First-principles data

The (101) surface of Th5Si4 (P41212) was studied in DFT-r2SCAN, where its work function equals 3.72 eV.
Within DFT-r2SCAN, the tetragonal iron disilicide(111) surface is found to have a work function of 4.89 eV. Experiment gives FeSi2 (Cmce) a work function of 4.7 eV (film, ultraviolet photoelectron spectroscopy).
The (01-15) surface of K6PdSi2 (R-3m) was studied in DFT-r2SCAN, where its work function equals 2.06 eV.
Within r2SCAN+rVV10, the Sr3Cu4Ge4(011) surface (Immm) is found to have a work function of 2.53 eV.
Within DFT-r2SCAN, the ErIrSi(201) surface (Pnma) is found to have a work function of 3.67 eV.
The (103) surface of Th2SnN2 (I4/mmm) was studied in DFT-r2SCAN, where its work function equals 3.33 eV.
Within DFT-r2SCAN, the SmNbN2(111) surface (Pnma) is found to have a work function of 3.08 eV.
Within DFT-r2SCAN, the Zr8O2N(20-21) surface (P-3m1) is found to have a work function of 3.54 eV.
the Sc3Ni2Al4(310) surface (Cmcm) was studied in DFT-r2SCAN, where its work function equals 3.53 eV.
the ScTa4C4(001) surface (I4/m) was studied in DFT-r2SCAN, where its work function equals 3.55 eV.
the Na3Ir4Ge4(110) surface (I-43m) was studied in DFT-r2SCAN, where its work function equals 3.36 eV.
The (010) facet of LuTe3 (lutetium tritelluride) (Cmcm) was studied in r2SCAN+rVV10, where its work function equals 4.91 eV.
the Hf5Si3N(10-10) surface (P6_3/mcm) was studied in DFT-r2SCAN, where its work function equals 4.37 eV.
The (100) surface of Te (Pm-3m) was studied in r2SCAN+D4, where its work function equals 4.73 eV. Measurements on Te (P3121) find a work function of 4.7 eV (polycrystal, preferred literature value).
Within DFT-PBEsol, the Cu2ZrSn(11-21) surface (P6_3/mmc) is found to have a work function of 4.29 eV.
the AgPSe(100) surface (Pnma) was studied in DFT-r2SCAN, where its work function equals 4.56 eV.
Within DFT-r2SCAN, the Pd5Zn2As(201) surface (Pbam) is found to have a work function of 4.85 eV.
Within DFT-r2SCAN, the WReB(103) surface (Fmmm) is found to have a work function of 4.98 eV.
Within r2SCAN+rVV10, the (001) surface of HfNiBi (Pmma) (no spin) is found to have a work function of 4.22 eV.
Within DFT-PBEsol, the Rb6PdGe2(0001) surface (R-3m) is found to have a work function of 1.96 eV.
the TiRh3Zn2(10-12) surface (P-3m1) was studied in r2SCAN+rVV10, where its work function equals 4.71 eV.
The (11-20) surface of Pa2PtAl3 (P63/mmc) was studied in DFT-r2SCAN, where its work function equals 4.00 eV.
Within r2SCAN+rVV10, the (110) surface of La4Mg (I4/mmm) is found to have a work function of 2.98 eV.
the TaVW(103) surface (P4/nmm) was studied in DFT-r2SCAN, where its work function equals 4.86 eV.